{"compound": "YAuGe", "space_group": "P6_3mc", "method": "DFT (r2SCAN)", "DOS within ~0.2 eV of EF [states/eV per atom]": 0.343}
{"compound": "Mg2HgZn2S5", "space_group": "R3m", "method": "DFT (r2SCAN)", "formation enthalpy [eV per atom]": -1.09}
{"compound": "ScZn3AlO6", "space_group": "R3m", "method": "DFT (r2SCAN)", "formation enthalpy [eV per atom]": -2.51}
{"compound": "Ti3Te5Se", "space_group": "R3", "method": "rVV10", "lattice parameter along the a axis [Å]": 6.566, "lattice constant c [Å]": 19.67, "ρ [g cm⁻³]": 5.838, "average distance from each atom to its closest neighbor [Å]": 2.698}
{"compound": "VInO2", "space_group": "R-3m", "method": "hybrid DFT (HSE06)", "largest atomic spin magnetic moment [μ_B]": 1.670}
{"compound": "LiScSe2", "space_group": "P-3m1", "system": "in the LiScS2 lattice", "method": "rSCAN", "calculated Eg [eV]": 0.93}
{"compound": "rhombohedral As", "method": "hybrid DFT (HSE06)", "calculated Eg [eV]": 0.00, "lab value": "As (grey amorphous): band gap 1.2 eV (300 K)"}
{"compound": "ordered Sn0.125Ge0.125Si0.75", "space_group": "Pmm2", "system": "at p = 3 GPa", "method": "DFT (PBEsol)", "remark": "without LO-TO splitting", "highest phonon wavenumber at q = 0 (without LO–TO splitting) [cm^-1]": 497}
{"compound": "Rb2CdF2Cl2", "space_group": "I4/mmm", "system": "at p = 1.5 GPa", "method": "AM05", "calculated Eg [eV]": 3.88}
{"compound": "SrAl4O7", "space_group": "C2/c", "system": "biaxially strained by +1% in the (001) plane", "method": "rigid-ion Morse (force field)", "cell volume per atom [Å³ per atom]": 12.7, "lab value": "unstrained SrAl4O7 (C2/c): volume 13.03 Å³/atom (diffraction)"}
{"compound": "Zr3PdPt2Zn3In3", "space_group": "Imm2", "system": "at p = 20 GPa", "method": "DFT (r2SCAN)", "DOS within ~0.4 eV of EF [states/eV per atom]": 0.318}
{"compound": "InZn2", "space_group": "C2/m", "method": "DFT (PBEsol)", "remark": "without LO-TO splitting", "highest phonon wavenumber at q = 0 (without LO–TO splitting) [cm^-1]": 142}
{"compound": "BeHg3S4", "space_group": "P-43m", "method": "DFT (r2SCAN)", "directionally averaged lattice thermal conductivity κL at 300 K [W/(m·K)]": 0.931, "average lattice thermal conductivity of the isotopically pure crystal at 300 K [W/(m·K)]": 0.932}
{"compound": "LiSr2AgSb2", "space_group": "P-6m2", "method": "DFT (PBEsol)", "remark": "doubtful", "average ε∞": 14.79, "direction-averaged n(0)": 3.846}
{"compound": "InSi2", "space_group": "R-3m", "method": "OFR2", "calculated Eg [eV]": 0.00}
{"compound": "VCrB2", "space_group": "Amm2", "system": "at p = 2.5 GPa", "method": "DFT (r2SCAN)", "DOS within ~0.2 eV of EF [states/eV per atom]": 0.515, "Fermi velocity averaged over the Fermi surface [10⁵ m/s]": 3.696}
{"compound": "CsCu2BiCl6", "space_group": "R-3", "method": "r2SCAN+D4", "remark": "doubtful", "hole conductivity effective mass (directional harmonic mean) [m_e]": 3.235}
{"compound": "ZrV4W", "space_group": "F-43m", "method": "DFT (r2SCAN)", "remark": "doubtful", "λep": 1.030, "electronic mean free path at T = 300 K [nm]": 1.232}
{"compound": "Cd2Hg2S3Se", "space_group": "Amm2", "method": "DFT (PBEsol)", "cell volume per atom [Å³ per atom]": 25.9}
{"compound": "Cd3Hg5S6Se2", "space_group": "P3m1", "method": "HISS", "calculated lowest direct bandgap [eV]": 0.776}
{"compound": "Hf2AlSi2", "space_group": "Immm", "system": "biaxially strained by +1.6% in the (010) plane", "method": "DFT (LDA)", "DOS within ~0.2 eV of EF [states/eV per atom]": 0.425}
{"compound": "Sr2GaNbO6", "space_group": "I4/m", "method": "DFT (r2SCAN)", "remark": "doubtful", "me* [m_e]": 1.48}
{"compound": "Heusler MnCo2Sb", "method": "DFT (PBEsol)", "remark": "without LO-TO splitting", "highest phonon wavenumber at q = 0 (without LO–TO splitting) [cm^-1]": 240}
{"compound": "Na2Cd2SSe2", "space_group": "C2/m", "method": "DFT (r2SCAN)", "hole conductivity effective mass (directional harmonic mean) [m_e]": 0.573}